Gd2MoO3(SeO3)3 (P-1): calculated and measured properties

Volume
- expt.: 13.41 Å³/atom (293 K, diffraction)
- calculated, DFT-r2SCAN: 13.52 Å³/atom